Simulation summary

Cu2ZnSnS4 (CZTS) [I-42m] by BEEF-vdW => average volume per atom 20.9 Å^3/atom [experimental value: Cu2ZnSnS4 (I-4): volume 20.02 Å³/atom (293 K, diffraction)]
Cd6Si2NF [Fm-3m] by DFT-HSE06 (remark: doubtful: it includes the strain energy of another functional's geometry) => ΔHf 0.34 eV/atom
BaCuO2 (barium cuprate) [Cmmm], +0.8% [010] uniaxial strain by WC => E_strain 0.669 meV/atom, applied uniaxial stress (σ > 0 for tension) 1.776 GPa
Co2Pt2Cu3 [C2/m], (001) in-plane biaxial strain of +1.5%, no out-of-plane cell relaxation by HSE03 => calculated band-gap energy 0.00 eV
Sr2CaTi3O9 [Pm] by r2SCAN+D3(BJ) => calculated direct band gap 2.616 eV
ScHfZr2N4 [P2/m] by DFT-HSE06 => average volume per atom 11.6 Å^3/atom
Ga2Se3 (gallium(III) selenide) [P6_1], +1% isotropic strain within the (10-10) plane by DFT-HSE06 => calculated band-gap energy 1.91 eV [experimental value: unstrained Ga2Se3 (phase not stated): band gap 2.0 eV]
Rh2O3(II)-type indium oxide by DFT-r2SCAN => average volume per atom 12.4 Å^3/atom [experimental value: In2O3 (R-3c): volume 12.61 Å³/atom (diffraction)]